We ran r2SCAN meta-GGA on tetragonal Co₅Pd (P4/mmm) and found that its V/N is 11.7 Å3/atom.

We ran r2SCAN meta-GGA on cubic Ce₆Ni₆P₁₇ (I4̄3m) and found that its V/N is 17.8 Å3/atom.

When orthorhombic W₃MoB₂ (Fmm2) is calculated with r2SCAN meta-GGA, the V/N is 12.2 Å3/atom.

When EuAu2In (Cmcm) is calculated with DFT (PBE), the V/N is 24.1 Å3/atom.

We ran r2SCAN meta-GGA on orthorhombic VB₄ (Pnnm) and found that its V/N is 7.8 Å3/atom.

We ran r2SCAN meta-GGA on K2AgH3 (Cmce) and found that its V/N is 18.6 Å3/atom.

We ran DFT (PBE) on cubic BeTi₂O₄ (Fd3̄m) and found that its V/N is 9.4 Å3/atom.

We ran r2SCAN meta-GGA on hexagonal HfPtAl (P6̄2m) and found that its V/N is 17.4 Å3/atom.

We ran r2SCAN meta-GGA on cubic ZrNi₄Zn (F4̄3m) and found that its V/N is 12.6 Å3/atom.

We ran r2SCAN+U on orthorhombic Ba₄MnO₅ (Pmmn) and found that its V/N is 19.3 Å3/atom.

When cubic LaCu₃Cr₄O₁₂ (Im3̄) is calculated with r2SCAN+U, the V/N is 9.8 Å3/atom.

When B1 yttrium antimonide is calculated with r2SCAN meta-GGA, the V/N is 29.9 Å3/atom. As measured, it has a volume of 29.28 Å³/atom (diffraction).

We ran r2SCAN+rVV10 on triclinic SbAs₃Se₆ (P1) and found that its V/N is 26.8 Å3/atom.

We ran r2SCAN meta-GGA on orthorhombic Mn₃Se₄ (Cmmm) and found that its V/N is 21.2 Å3/atom.

When tetragonal CsCaNi₄As₄ (P4/mmm) is calculated with r2SCAN meta-GGA, the V/N is 19.7 Å3/atom.

We ran r2SCAN+U on tetragonal manganese(III) phosphate (I4̄) and found that its V/N is 13.2 Å3/atom.

We ran DFT (PBE) on beta-platinum dioxide and found that its V/N is 11.1 Å3/atom.

We ran DFT (PBE) on tetragonal mercury (I4/mcm) and found that its V/N is 32.4 Å3/atom. In the lab, Hg (P21/c) shows a volume of 45.13 Å³/atom (diffraction).

We ran r2SCAN meta-GGA on rhombohedral Ta₆Zn₇ (R3̄m) and found that its V/N is 15.3 Å3/atom.

We ran r2SCAN meta-GGA on hexagonal V₂IrN (P6₃/mmc) and found that its V/N is 11.2 Å3/atom.

We ran r2SCAN meta-GGA on cubic NaV₇O₈ (Fm3̄m) and found that its V/N is 9.9 Å3/atom.

When tetragonal lithium iron(III) oxide (I4̄2d) is calculated with DFT (PBE), the V/N is 11.1 Å3/atom.

When orthorhombic MgBe₂Se₃ (Cmc2₁) is calculated with r2SCAN meta-GGA, the V/N is 19.9 Å3/atom.

We ran r2SCAN meta-GGA on Nb3Bi (Pm-3n) and found that its V/N is 19.2 Å3/atom.

We ran r2SCAN+rVV10 on trigonal NaLiCoS₂ (P3m1) and found that its V/N is 17.3 Å3/atom.

We ran r2SCAN meta-GGA on monoclinic Li₃Ti₂O₅ (C2/m) (NM calculation) and found that its V/N is 8.7 Å3/atom.

When trigonal SrFe₂O₆ (P3̄1m) is calculated with r2SCAN+U, the V/N is 12.4 Å3/atom.

We ran r2SCAN+rVV10 on monoclinic AcSn₂Br₇ (P2₁) and found that its V/N is 35.0 Å3/atom.

We ran r2SCAN+rVV10 on orthorhombic Fe₃Te (Pmmn) and found that its V/N is 16.9 Å3/atom.

When orthorhombic Ca₂CrVO₆ (Ima2) is calculated with r2SCAN+U, the V/N is 11.2 Å3/atom.

When rhombohedral Sr₃CdCl₈ (R3̄m) is calculated with vdW-DF3-opt2, the V/N is 29.3 Å3/atom.

We ran DFT (PBE) on triclinic Li₁₀Be₂O₇ (P1̄) and found that its V/N is 8.3 Å3/atom.